Formula, Symmetry, System, measured, Functional, Remark, Result
AsB2In3Sb4, "R3m, rhombohedral", -, -, DFT-PBEsol, -, lowest optical phonon at the zone centre (negative if imaginary) 24.96 cm⁻¹
LuScTa2O8, I-4m2, -, -, DFT (r2SCAN), -, volume 13.5 Å³/atom
NbRu2Al, Fm-3m, -, volume = 14.43 Å³/atom (diffraction), r²SCAN+rVV10, -, volume 14.5 Å³/atom
AsGeTe2Ti2, "P-4m2, tetragonal", -, -, DFT (LDA), -, density of states within about 0.4 eV of the Fermi level 0.457 states/eV per atom
rock-salt BaO, Fm-3m, +2.4% uniaxial strain along [001], -, rev-vdW-DF2, -, "energy relative to the unstrained cell 4.283 meV/atom; uniaxial stress, positive in tension 2.476 GPa"
Sn3TeSe8, R-3m, +2.25% shear strain between [11-20] and [0001], -, r²SCAN+D3(BJ), -, mean distance to the nearest neighbour 2.722 Å; shortest distance from Sn to its first shell of neighbours 2.713 Å; longest distance from Sn to its first shell of neighbours 2.720 Å
C6MoNbSi4, "P3m1, trigonal", -, -, DFT (r2SCAN), -, net magnetic moment 0.05 μB/atom
Be2GaLiSe4, "I-42m, tetragonal", -, -, v2-sregTM, -, hole mass (harmonic mean over directions) 0.453 m_e
Al2BrCuS3, "Cm, monoclinic", -, -, DFT (r2SCAN), -, static dielectric constant 6.8
Cu2GeHgSe2Te2, "Fmm2, orthorhombic", -, -, TM, -, density of states within about 0.2 eV of the Fermi level 0.084 states/eV per atom
BeZn3STe3, R3m, -, -, hybrid DFT (HSE06), without LO-TO splitting, highest zone-center phonon frequency 435 cm-1
CaSn2Y, "Amm2, orthorhombic", -, -, DFT-PBEsol, -, bulk modulus 56 GPa